Simulation summary

Within DFT (PBEsol), Sc2ZnN (Cmcm, #63) (compare: mixture) is found to have a volume V from the PBE functional revised for solids (PBEsol) of 14.69 Å^3/atom and a PBEsol formation energy of -1.209 eV atom⁻¹.
Within DFT (PBEsol), CaCu9Ga2 (I41/amd) (compare: mixture) is found to have a volume V from the PBE functional revised for solids (PBEsol) of 13.55 Å^3/atom and a PBEsol formation energy of -0.123 eV atom⁻¹.
Within DFT (PBEsol), monoclinic Y4Al2O9 (compare: mixture) is found to have a volume V from the PBE functional revised for solids (PBEsol) of 13.42 Å^3/atom and a PBEsol formation energy of -3.460 eV atom⁻¹. Measurements on Y4Al2O9 (P21/c) find a volume of 13.60 Å³/atom (293 K, diffraction).
monoclinic CoGe (compare: structure) was studied in DFT (PBEsol), where its volume V from the PBE functional revised for solids (PBEsol) equals 12.83 Å^3/atom and its PBEsol formation energy equals -0.291 eV atom⁻¹.
Ba3Ga3N5 (C2/c, #15) (compare: mixture) was studied in DFT (PBEsol), where its volume V from the PBE functional revised for solids (PBEsol) equals 17.01 Å^3/atom and its PBEsol formation energy equals -0.633 eV atom⁻¹. In the lab, Ba3Ga3N5 (C2/c) shows a volume of 17.38 Å³/atom (293 K, diffraction).
Gd3AlO6 (Cmc21, #36) (compare: mixture) was studied in DFT (PBEsol), where its volume V from the PBE functional revised for solids (PBEsol) equals 13.37 Å^3/atom, its PBEsol formation energy equals -3.433 eV atom⁻¹ and its maximum atomic moment m_max at the PBEsol level equals 6.78 μ_B.
Within DFT (PBEsol), LaPdSb2 (P4/nmm, #129) (compare: mixture) is found to have a volume V from the PBE functional revised for solids (PBEsol) of 24.83 Å^3/atom and a PBEsol formation energy of -0.912 eV atom⁻¹.
Within DFT (PBEsol), C49 HfSi2 (compare: mixture) is found to have a volume V from the PBE functional revised for solids (PBEsol) of 15.86 Å^3/atom and a PBEsol formation energy of -0.663 eV atom⁻¹. In experiments on it, the volume is 16.23 Å³/atom (diffraction).
Within DFT (PBEsol), rocksalt ScS (Fm-3m, #225) (compare: structure) is found to have a volume V from the PBE functional revised for solids (PBEsol) of 17.04 Å^3/atom and a PBEsol formation energy of -2.009 eV atom⁻¹. When ScS (Fm-3m) is measured, the volume is 17.23 Å³/atom (diffraction) and the formation enthalpy is -413 kJ/mol (powder, 298 K, mass-loss Knudsen effusion).
SrCa2Ag (Cmcm, #63) (compare: elements) was studied in DFT (PBEsol), where its volume V from the PBE functional revised for solids (PBEsol) equals 34.96 Å^3/atom, its PBEsol formation energy equals -0.169 eV atom⁻¹ and its maximum atomic moment m_max at the PBEsol level equals 0.00 μ_B.